Ag2IF·H2O (P21) was studied in r2SCAN+D4, where its modulus of elasticity in shear equals 10 GPa and its Young's modulus equals 27 GPa. MgFe2Ti2Sn(PO4)6 (No. 146) was studied in r2SCAN+U, where its maximum local magnetic moment equals 4.04 μB, its magnetic polarization J equals 0.00 T and its min(E_non-FM) − EFM equals -18 meV per magnetic atom. The (100) surface of TaPt3 (P21/m) was studied in r²SCAN, where its surface energy equals 2.04 J m⁻². Within HSE06, Al6C3N2 (R-3m) is found to have a calculated bandgap of 0.40 eV. ordered InAs0.25P0.75 (No. 38) was studied in r2SCAN+rVV10, where its hydrogenic donor binding energy equals 4.8 meV, its donor Bohr radius equals 114.3 angstrom and its effective static dielectric constant seen by a point charge equals 13.2. Within r²SCAN, PrZnAl (31-2) (No. 12) is found to have a vacuum work function of 3.55 eV. SrRh2O4 (Pmmn) was studied in r²SCAN, where its crystallographic density Dx equals 6.33 g/cm^3, its energy above the lowest-energy combination of other phases equals 5 meV/atom and its atomisation energy per atom equals 5.03 eV/atom. Na2ZnGeO4 (Pc) was studied in r²SCAN, where its crystallographic density Dx equals 3.89 g/cm^3, its energy above the lowest-energy combination of other phases equals -20 meV/atom and its atomisation energy per atom equals 4.25 eV/atom. Within r²SCAN, O_i in Al4Si (No. 87) is found to have an O binding energy (one added atom) of 3.74 eV, a volume change on inserting one O atom of 10.8 Å3 and a change in total magnetization of the cell upon insertion of one O atom of 0.00 μB. Within r²SCAN, TaFe2B2 (102) (No. 26) (slab: large) is found to have an E_ads(F) from r2SCAN of -1.808 eV. Within r²SCAN, KHoO2 (R-3m) is found to have a K0 of 93 GPa. CdBe2Te3 (No. 9) was studied in r2SCAN+rVV10, where its crystallographic density Dx equals 5.47 g/cm^3 and its atomisation energy per atom equals 3.21 eV/atom. Within HSE06, Zn7Ni8SnO16 (No. 166) is found to have a total magnetic moment per atom of 0.00 μB/atom. ordered W0.5Mo0.5C (001) (No. 25) was studied in r²SCAN, where its surface energy equals 3.52 J m⁻². Within PET-MAD, by classical dynamics at 300 K, Pt6AlGe (No. 121) (temperature: 1600) is found to have a linear thermal expansion coefficient at 300 K from molecular dynamics with a universal interatomic potential of 12.9 ×10⁻⁶ K⁻¹. Within r2SCAN+rVV10, BiGaTe2 (No. 160) is found to have a modulus of elasticity in shear of 10 GPa and a Young's modulus of 27 GPa. Ca7Ag16BSe16 (No. 8) was studied in r2SCANh, where its calculated bandgap equals 0.00 eV. Within HSE06, Zn3(AsO4)2 (P21/c) is found to have a calculated bandgap of 4.42 eV. Within r²SCAN, Th2Cu2Tl (No. 65) is found to have a K0 of 83 GPa. MgNi3Si2 (10-14) (No. 194) (no spin) was studied in r²SCAN, where its surface energy equals 1.49 J m⁻². Within r²SCAN, ScZrAu4 (No. 123) is found to have a crystallographic density Dx of 13.82 g/cm^3, an energy above the lowest-energy combination of other phases of -11 meV/atom, an atomisation energy per atom of 4.64 eV/atom and an electronic DOS g(EF) of 0.32 per eV per atom. Within HSE06, NaSCN (No. 62) is found to have a calculated bandgap of 5.30 eV. hexagonal LaCl3 was studied in r²SCAN, where its calculated minimum direct energy gap equals 4.43 eV. Experimentally, LaCl3 (P63/m) has a band gap of 7.0 eV. Within r²SCAN, Hf2MoTl (No. 225) is found to have a volume per atom of 19.9 Å^3/atom.